{"compound": "B1 NbC", "method": "PET-OMat-S (machine-learned potential)", "volume [Å³ per atom]": 11.4, "expt.": "volume = 11.16 Å³/atom (diffraction)"}
{"compound": "WTeSe", "space_group": "C2/m", "system": "2D sheet, number of layers: 2", "method": "LDA", "electron affinity [eV]": 3.94}
{"compound": "AlB2N3(010) slab", "space_group": "Cc", "system": "4.0-Å-thick slab", "method": "HSE06@PBE", "theoretical smallest direct gap [eV]": 3.911}
{"compound": "hcp Li", "space_group": "P63/mmc", "system": "substitutional gallium, 1 of 36 replaced", "method": "LDA", "substitution energy [eV]": -0.97}
{"compound": "Mn6ZnGaN2", "space_group": "Fm-3m", "method": "LDA", "remark": "doubtful", "net moment [μB per atom]": 0.62}
{"compound": "w-AlN", "system": "neutral aluminum interstitial, supercell size: 36 atoms, chemical potential limit: Al-rich", "method": "optB88-vdW", "remark": "doubtful: it includes the strain energy of another functional's geometry", "defect formation energy [eV]": 10.45}
{"compound": "HfZrTi4N6", "space_group": "C2/m", "system": "(100) surface, 4.6 Å film", "method": "MACE-MPA-0 (machine-learned potential)", "surface energy [J/m²]": 2.72}
{"compound": "rhombohedral MoS2", "system": "2D sheet, 1-layer", "method": "LDA", "hole mass (harmonic mean over directions) [m_e]": 0.357}
{"compound": "Cu3Au-type PtNi3(111) slab", "system": "6.3-Å-thick slab", "method": "LDA", "spin polarisation near the Fermi level [%]": -68.45, "largest spin moment on one atom [μB]": 0.769}
{"compound": "YTh3", "space_group": "Pm-3m", "method": "PET-MAD-S 1.6 (machine-learned potential)", "shear modulus (Hill average) [GPa]": 23.36, "Young's modulus (Hill average) [GPa]": 58.56, "highest zone-centre vibration of the computed cell [cm⁻¹]": 119.1, "energy of mixing from Th and Y in the Fm-3m structure [meV/atom]": -14.09, "Poisson's ratio (Hill average)": 0.254, "longitudinal speed of sound in a polycrystal [km/s]": 2.627}
{"compound": "MoSeTe", "space_group": "Cm", "system": "neutral vacant molybdenum site (next to 1 Se and 5 Te), 24-atom supercell, elemental reference states", "method": "LDA", "remark": "doubtful: it includes the strain energy of another functional's geometry", "defect formation energy [eV]": 3.43}
{"compound": "NaTaO3(100) slab", "space_group": "Cmcm", "system": "10.8-Å-thick slab", "method": "GGA-PBEsol", "theoretical band gap [eV]": 3.51, "expt.": "bulk NaTaO3 (perovskite, Pnma): band gap = 4.0 eV (powder, diffuse reflectance)"}
{"compound": "SnSi3Ge4", "space_group": "P3m1", "system": "Al substituting for Sn, 1 in 4", "method": "PET-OMat-S (machine-learned potential)", "substitution energy [eV]": -0.31}
{"compound": "InGa2P3(11-20) slab", "space_group": "P3m1", "system": "7.9-Å-thick slab", "method": "GGA-PBEsol", "electron affinity [eV]": 4.12}
{"compound": "TiFeB2(100) slab", "space_group": "Pmn21", "system": "6.0-Å-thick slab", "method": "GGA-PBE", "remark": "not the ground state", "net moment [μB per atom]": 0.18}
{"compound": "RbTiPBr2", "space_group": "P-6m2", "system": "neutral antisite titanium on the phosphorus sublattice, 35-atom supercell, elemental reference states", "method": "GGA-PBE", "defect formation energy [eV]": 2.73}